Calculated properties

According to r²SCAN, As2 Fe4 Hf1 (space group P42/mnm) has a largest atomic moment of 2.59 μB, a magnetisation of 1.16 T, a size of the spin polarisation at Fermi level of 58 % and a lead of parallel spins over the best other order of 57 meV per magnetic atom.

According to r²SCAN, B4 Ca2 Co2 Rh3 (space group Fmmm) has a volume of 12.6 Å³/atom.

At the r²SCAN level, F8 K2 Ni3 (space group C2/m) shows an energy of formation of -2.49 eV/atom.

According to r²SCAN, B2 Bi1 Lu1 O6 (space group R-3) has a net moment of 0.00 μB/atom.

At the r²SCAN level, Li4 N2 Zn1 (space group R-3m) shows a net moment of 0.00 μB/atom.

According to r²SCAN+rVV10, Sb1 Se3 Si1 (space group R-3) has an energy of formation of -0.38 eV/atom.

At the r²SCAN+U+rVV10 level, Cu6 Mo1 O8 (space group R-3) shows a volume of 10.6 Å³/atom.

According to HSE06, Sc2 Se2 Te1 (space group Fddd) has a calculated least direct gap of 0.74 eV.

According to r²SCAN+U+rVV10, Ag1 Cu1 F3 (space group P21/c) has a bulk modulus of 91 GPa.

At the r²SCAN level, the (01-18) face of B2 Fe7 Sc3 (space group R-3m) shows a surface energy of 2.35 J/m2.

At the r²SCAN level, Al1 Fe4 Ge1 (space group C2/m) shows an energy of formation of -0.11 eV/atom.

At the r²SCAN+U level, beta-nickelous oxalate shows a lead of the best altermagnetic order over the best other of -10.0 meV per magnetic atom.

According to r²SCAN, C2 Si1 V4 (space group Cmcm) has a density of 5.59 g/cm³, an energy above competing phases of 54 meV/atom, a cohesive energy of 6.12 eV/atom and a states at Fermi level of 0.53 per eV per atom.

According to PBEsol+DMFT at 600 K with a fixed double counting, Ge2 Mo1 Ti2 (space group P4/mbm) has a magnetic ions' share of the states at the poorer edge of the gap by DMFT, taken as 0 if there is no gap or a wide band sets it of 0.00 %.

At the r²SCAN level, S2 Sm1 Y1 (space group R-3m) shows a density of 5.76 g/cm³ and a states at Fermi level of 0.431 per eV per atom.

According to the RPA on the spins' coupling, potassium ozonide (KO3) (space group I4/mcm) (remark: too small to rank the orders) has an absolute difference in energy between parallel spins and the best other order by the RPA of 0.8 meV per magnetic atom.

According to the RPA on formation and cohesion (on r²SCAN's orbitals), C3 Mg1 O9 Sr2 (space group P31c) has a cohesive energy by the RPA of 5.55 eV per atom and a formation energy by the RPA of -2.36 eV per atom.

According to r²SCAN, Co3 Ga2 Mn3 (space group Pmmm) has a bulk modulus of 100 GPa.

As measured, Co1 In2 (Fddd) has a volume of 18.46 Å³/atom (diffraction). According to r²SCAN, Co1 In2 (space group Fm-3m) has a volume of 20.1 Å³/atom.

At the r²SCAN level, the (001) face of Ga3 Hf2 Ni1 (space group Cm) (spin-unpolarized) shows a surface energy of 1.73 J/m2.

At the r²SCAN level, Ca6 O8 Zr1 (space group Fm-3m) shows a density of 3.51 g/cm³, an energy above competing phases of 16 meV/atom and a cohesive energy of 6.06 eV/atom.

According to r²SCAN+rVV10, K3B6O10Br (space group R3m) has a shear modulus of 38 GPa and a Young's modulus of 93 GPa.

According to diffusion Monte Carlo on cohesion (with LDA's fixed nodes, against r²SCAN), diyttrium trisulfide (Y2S3) (space group R-3c) has a correction by diffusion Monte Carlo to the cohesive energy of 0.09 eV per atom.

At the r²SCAN level, the (110) surface of Cr23C6-type Fe23B6 (space group Fm-3m) shows a surface energy of 2.57 J/m2.